{"formula": "Li2CaHg", "sg": "Fm-3m", "xc": "r²SCAN+rVV10, from the optical spectrum", "ħω_p (Drude) [eV]": 4.82}
{"formula": "BaPtBi", "sg": "P213", "case": "wavelength: 633, thickness: 10", "xc": "PBEsol, from the optical spectrum", "ħω_p (Drude) [eV]": 1.18}
{"formula": "CaBi2", "sg": "Cmcm", "xc": "r²SCAN, from the optical spectrum", "ħω_p (Drude) [eV]": 4.98}
{"formula": "BaTh2P3", "sg": "P-3m1", "xc": "r²SCAN+rVV10, from the optical spectrum", "ħω_p (Drude) [eV]": 2.98}
{"formula": "ordered Mg0.2Zn0.8Ag", "sg": "C222_1", "xc": "r²SCAN, from the optical spectrum", "ħω_p (Drude) [eV]": 4.39}
{"formula": "Ca2Pt2Al", "sg": "C2/c", "xc": "r²SCAN, from the optical spectrum", "ħω_p (Drude) [eV]": 2.64}
{"formula": "SrIn4", "sg": "Imma", "xc": "r²SCAN, from the optical spectrum", "ħω_p (Drude) [eV]": 4.87}
{"formula": "TlPbTe2Cl2", "sg": "P-1", "xc": "r²SCAN+rVV10, from the optical spectrum", "ħω_p (Drude) [eV]": 5.20}
{"formula": "PdGaAl", "sg": "Pnma", "case": "wavelength: 633, thickness: 10", "xc": "PBEsol, from the optical spectrum", "ħω_p (Drude) [eV]": 8.05}
{"formula": "Zr2PTe2", "sg": "R-3m", "xc": "r²SCAN+rVV10, from the optical spectrum", "ħω_p (Drude) [eV]": 3.62}
{"formula": "LiMgAuIn", "sg": "F-43m", "case": "wavelength: 633, thickness: 10", "xc": "PBEsol, from the optical spectrum", "ħω_p (Drude) [eV]": 7.12}
{"formula": "Tl3O2", "sg": "P-3m1", "case": "wavelength: 633, thickness: 10", "xc": "r²SCAN, from the optical spectrum", "ħω_p (Drude) [eV]": 3.12}
{"formula": "rock-salt HfN", "sg": "Fm-3m", "experiment": "HfN (Fm-3m): plasma energy = 8.09 eV (film, 295 K, Drude-Lorentz fit to published optical spectra)", "xc": "r²SCAN, from the optical spectrum", "ħω_p (Drude) [eV]": 9.33}
{"formula": "LiRhAl2", "sg": "Fm-3m", "xc": "r²SCAN, from the optical spectrum", "ħω_p (Drude) [eV]": 7.35}
{"formula": "ScSn", "sg": "I4_1/amd", "xc": "r²SCAN, from the optical spectrum", "ħω_p (Drude) [eV]": 2.48}
{"formula": "AgO", "sg": "Cccm", "xc": "r²SCAN+rVV10, from the optical spectrum", "ħω_p (Drude) [eV]": 3.29}
{"formula": "Cu15Si4-type Li15Ge4", "xc": "r²SCAN, from the optical spectrum", "ħω_p (Drude) [eV]": 1.69}
{"formula": "Nb2CN", "sg": "R-3m", "xc": "r²SCAN, from the optical spectrum", "ħω_p (Drude) [eV]": 6.73}
{"formula": "MgRhCuSn", "sg": "F-43m", "xc": "r²SCAN+rVV10, from the optical spectrum", "ħω_p (Drude) [eV]": 6.91}
{"formula": "BaRe2P2", "sg": "I4/mmm", "xc": "r²SCAN, from the optical spectrum", "ħω_p (Drude) [eV]": 4.44}
{"formula": "Ca2Pb5Sb", "sg": "P4/mmm", "xc": "r²SCAN, from the optical spectrum", "ħω_p (Drude) [eV]": 5.58}
{"formula": "ScNbC2", "sg": "R-3m", "xc": "r²SCAN, from the optical spectrum", "ħω_p (Drude) [eV]": 3.44}
{"formula": "UScC2", "sg": "R-3m", "case": "wavelength: 633, thickness: 10", "xc": "PBEsol, from the optical spectrum", "ħω_p (Drude) [eV]": 2.86}
{"formula": "Ca4Mg3Hg", "sg": "Im-3m", "xc": "r²SCAN, from the optical spectrum", "ħω_p (Drude) [eV]": 5.27}